PET-OMat-S (machine-learned potential) predicts that ZrNbTi2Si4 (space group Pmm2) (at 2.5 GPa) has an average volume per atom of 15.8 Å3/atom. PET-OMat-S (machine-learned potential) predicts that ordered Ga$_{0.5}$Al$_{0.5}$Sb (space group R3m, #160) (uniaxial strain ε = -3% along [11-20]) has an average volume per atom of 29.6 Å3/atom. PBEsol+D3 gives Cs$_{2}$CdPbF$_{6}$ (space group Fm-3m, #225) an average volume per atom of 19.6 Å3/atom. DFT (PBE) predicts that InGaAlAs3 (space group Imm2) (-1% uniaxial strain along [010]) has an average volume per atom of 25.4 Å3/atom. PET-OMAD-S (machine-learned potential) predicts that AgAuHgSiS4 (space group I-4) has an average volume per atom of 21.6 Å3/atom. PET-OMat-S (machine-learned potential) predicts that ZrCr2MoN4 (space group P3m1) (remark: not the ground state) has an average volume per atom of 10.0 Å3/atom. In the lab, unstrained PbTiO3 (P4mm) shows a volume of 12.63 Å³/atom (diffraction). DFT (PBE) predicts that tetragonal PbTiO$_{3}$ (space group P4mm, #99) (uniaxial strain ε = +1.2% along [001]) has an average volume per atom of 14.1 Å3/atom. MACE-MPA-0 (machine-learned potential) predicts that In$_{2}$NAs (space group P3m1, #156) (biaxial ε$_{∥}$ = -0.5%, (0001) plane) has an average volume per atom of 21.8 Å3/atom. DFT (PBE) predicts that La$_{2}$ZnMoO$_{6}$ (space group R-3, #148) has an average volume per atom of 13.0 Å3/atom. DFT (PBEsol) gives MnTi$_{2}$SnO$_{6}$ (space group R3, #146) (biaxial ε$_{∥}$ = +1%, (0001) plane) an average volume per atom of 11.7 Å3/atom. DFT (PBEsol) predicts that CuInOS (space group R3m, #160) has an average volume per atom of 14.6 Å3/atom. PET-MAD-S 1.6 (machine-learned potential) gives GaSc$_{4}$Al$_{2}$N$_{7}$ (space group I4mm, #107) an average volume per atom of 10.3 Å3/atom. DFT (PBEsol) gives Ge$_{3}$P$_{4}$ (space group Fd-3m, #227) an average volume per atom of 19.2 Å3/atom. DFT (r2SCAN) gives Ba$_{2}$YCu$_{3}$O$_{8}$ (space group P4/mmm, #123) an average volume per atom of 12.3 Å3/atom. DFT (PBE) predicts that GdInGa$_{2}$O$_{6}$ (space group Cm, #8) has an average volume per atom of 13.0 Å3/atom. PET-OMat-S (machine-learned potential) predicts that FeCo$_{2}$Ni$_{4}$ (space group R-3m, #166) has an average volume per atom of 10.9 Å3/atom. Experimentally, unstrained Mg2SiO4 (Pnma) has a volume of 10.37 Å³/atom (295 K, diffraction). PET-MAD-S 1.6 (machine-learned potential) gives forsterite (Mg2SiO4) (space group Pnma) (+0.75% uniaxial strain along [100]) an average volume per atom of 10.4 Å3/atom. In experiments on unstrained LuAu3Al7 (R-3c), the volume is 17.52 Å³/atom (diffraction). DFT (r2SCAN) gives LuAu3Al7 (space group R-3c) (+0.5% uniaxial strain along [11-20]) an average volume per atom of 17.6 Å3/atom. PBE+D3(BJ) gives HfCl$_{3}$ (space group P6$_{3}$/mcm, #193) (external pressure of 1 GPa) an average volume per atom of 24.1 Å3/atom. DFT (r2SCAN) predicts that Sc2InN3 (space group P-3m1) has an average volume per atom of 11.8 Å3/atom. DFT (LDA) gives CdSiAs$_{2}$ (space group P3m1, #156) (external pressure of 2 GPa) an average volume per atom of 22.8 Å3/atom. Measurements on Te (P3121) find a volume of 33.94 Å³/atom (diffraction). PBE+D3 predicts that trigonal Te has an average volume per atom of 33.7 Å3/atom. DFT (PBEsol) predicts that Pb2ZrTiO6 (space group Pmm2) (+1.5% biaxial strain in the (010) plane) has an average volume per atom of 13.9 Å3/atom. DFT (PBE) gives WPb$_{2}$ (space group P6$_{2}$22, #180) an average volume per atom of 22.8 Å3/atom. MACE-MPA-0 (machine-learned potential) predicts that Mg6O5S (space group P2/m) has an average volume per atom of 10.9 Å3/atom. GFN1-xTB (tight binding) gives GeSi$_{14}$C (space group P3m1, #156) (uniaxial strain ε = +0.8% along [11-20]) (remark: doubtful: the cells may differ in a second way, such as a distortion that only some of them made, so their differences needn't come from the stated change) an average volume per atom of 20.7 Å3/atom. RPBE gives BeCo$_{2}$Ge (space group Fm-3m, #225) an average volume per atom of 10.6 Å3/atom. SevenNet-l3i5 (machine-learned potential) gives Sr$_{2}$MnFeO$_{6}$ (space group P4/mmm, #123) (biaxial ε$_{∥}$ = -0.75%, (001) plane) an average volume per atom of 11.8 Å3/atom. PBE+D3(BJ) gives ordered Cd$_{0.25}$Zn$_{0.75}$O (space group Cm, #8) (uniaxial strain ε = -1% along [100]) an average volume per atom of 13.2 Å3/atom. DFT (PBEsol) predicts that LuTi$_{5}$ (space group P6/mmm, #191) has an average volume per atom of 19.2 Å3/atom. MACE-MPA-0 (machine-learned potential) predicts that VNbO4 (space group Pmma) (-1.5% uniaxial strain along [010]) has an average volume per atom of 18.6 Å3/atom. SevenNet-l3i5 (machine-learned potential) gives Cu4InGa3O8 (space group P-3m1) an average volume per atom of 12.1 Å3/atom.